DFT results

ZnPbTe2 in P-6m2 was studied in DFT-HSE06, where its calculated E_gap equals 0.71 eV. Within DFT-r2SCAN, AlCuC2O6 in R-3 (+1.5% biaxial strain in the (0001) plane, other dimensions held) is found to have a calculated E_gap of 1.91 eV. Within DFT-PBEsol, InCuF4 in C2/m (-2.4% biaxial strain in the (001) plane, other dimensions held) (remark: doubtful: the gap is so narrow that the bands may be crossed or inverted) is found to have a calculated E_gap of 0.04 eV. Ga2In3P5 in R3m (-1.5% uniaxial strain along [11-20]) was studied in DFT-PBEsol, where its calculated E_gap equals 0.60 eV. rock-salt ZrC in Fm-3m (+1.5% uniaxial strain along [001]) was studied in RPBE, where its calculated E_gap equals 0.00 eV. LiNbO2 in P3m1 (at 6 GPa) was studied in PBE+D3(BJ), where its calculated E_gap equals 0.00 eV. Measurements on ZnTe (F-43m) find a band gap of 2.39 eV (2 K). Within HSE06@PBE, ZnTe (zinc telluride) in P63mc is found to have a calculated E_gap of 2.23 eV. Experimentally, Mg2GeO4 (spinel, Fd-3m) has an optical gap of 5.1 eV (film, spectroscopic ellipsometry). Within GLLB-SC, Mg2GeO4 in Fd-3m (+1% biaxial strain in the (110) plane) is found to have a calculated E_gap of 5.88 eV. As measured, unstrained Ag2CO3 (monoclinic, P21/m) has a band gap of 2.5 eV. Ag2CO3 (silver carbonate) in C2/c (on the lattice of K2CO3) was studied in DFT-HSE06, where its calculated E_gap equals 2.05 eV. Experimentally, unstrained Sb2Se3 (orthorhombic, Pnma) has a band gap of 1.2 eV. Sb2Se3 in Pnma (+1.5% uniaxial strain along [010]) was studied in HSE06@PBE, where its calculated E_gap equals 1.19 eV. Pt2BaS3 in P41212 was studied in DFT-PBE, where its calculated E_gap equals 0.93 eV. Experiment gives BaZr0.5Sn0.5O3 (alloy, Pm-3m) a band gap of 4.2 eV (UV-vis diffuse reflectance at room temperature). Ba2ZrSnO6 in P4/mmm was studied in GW (G0W0@PBE), where its calculated E_gap equals 5.08 eV. CaMgRb2F6 in Fm-3m (+1% uniaxial strain along [001]) was studied in HSE06@PBE, where its calculated E_gap equals 8.88 eV. AlInO3 in C2/m was studied in HSE06@PBE, where its calculated E_gap equals 3.57 eV. YBaAs in I4/mmm was studied in SCAN, where its calculated E_gap equals 0.00 eV. Within PBE0@PBE, AgH4SbO4 in P2/m is found to have a calculated E_gap of 2.61 eV.